Calculated properties

| compound | symmetry | case | theory | remark | highest Γ-point phonon frequency [cm^-1] | measured |
|---|---|---|---|---|---|---|
| GeSbTe3 | R3m, no. 160 | - | DFT-LDA | without LO-TO splitting | 186 | - |
| In2Ca2S5 | P-3m1, no. 164 | under biaxial strain of -0.8% in the (0001) plane | HSE06+D3 | without LO-TO splitting | 428 | - |
| SnZrTe | P4/nmm, no. 129 | - | GGA-PBEsol | without LO-TO splitting | 216 | - |
| AlInNi2Pt2Ti2 | P-4m2, no. 115 | +1% uniaxial strain parallel to [001] | HSE | without LO-TO splitting | 323 | - |
| CoYH6 | R-3m, no. 166 | - | GGA-PBEsol | without LO-TO splitting | 1988 | - |
| tetragonal calcium tungsten oxide | - | external pressure of 12 GPa | r²SCAN | without LO-TO splitting | 951 | CaWO4 (I41/a) at ambient pressure: highest zone-centre phonon 910 cm⁻¹ (spontaneous Raman) |
| GaBa3O | Pm-3m, no. 221 | - | GGA-PBEsol | without LO-TO splitting | 164 | - |
| W (wolfram) | P6/mmm, no. 191 | - | HSE | without LO-TO splitting | 172 | - |
| InNbZr | I4mm, no. 107 | - | GGA-PBEsol | without LO-TO splitting | 185 | - |
| Co2Sn3Pb | Fmm2 | at 6 GPa | GGA-PBEsol | without LO-TO splitting | 240 | - |
| Ti3Mn | Immm | at 6 GPa | GGA-PBEsol | without LO-TO splitting | 290 | - |
| Hf3Ti2In | Cmmm | - | MACE-MPA-0 (machine-learned potential) | without LO-TO splitting | 180 | - |
| Hg2Ge2P3Bi | C2 | - | GGA-PBEsol | without LO-TO splitting | 348 | - |
| Ga2V2Y | I4/mmm, no. 139 | - | r²SCAN | without LO-TO splitting | 276 | - |
| Cu2NiMo | P4mm, no. 99 | - | HISS | without LO-TO splitting | 272 | - |
| Ti4Cr | I4/m | - | r²SCAN | without LO-TO splitting | 275 | - |
| MoI6 | R-3, no. 148 | external pressure of 8 GPa | rVV10 | without LO-TO splitting | 183 | - |
| Ta2CB | P-6m2, no. 187 | - | GGA-PBEsol | without LO-TO splitting | 713 | - |
| GaZn2SrSi | I4mm, no. 107 | +2.4% uniaxial deformation along [100], cell otherwise fixed | HSE | without LO-TO splitting | 307 | - |
| ZnK2RbCsAs2 | R3m, no. 160 | - | GGA-PBEsol | without LO-TO splitting | 325 | - |
| In2Sc2YN5 | R-3m, no. 166 | - | PET-OMAD-S+D3(BJ) (machine-learned potential) | without LO-TO splitting | 623 | - |
| CdTiO3 (cadmium titanium oxide) | R3c, no. 161 | - | r²SCAN+D3(BJ) | without LO-TO splitting | 800 | CdTiO3 (R-3): highest zone-centre phonon 694 cm⁻¹ (powder, Raman spectroscopy) |
| Zn2Hg2BeSe5 | I-4m2, no. 119 | -1.2% uniaxial strain parallel to [100] | PET-OMAD-S+D3(BJ) (machine-learned potential) | without LO-TO splitting | 491 | - |
| Cr3Si-type PtV3 | - | - | CHGNet 0.3.0 (machine-learned potential) | without LO-TO splitting | 143 | - |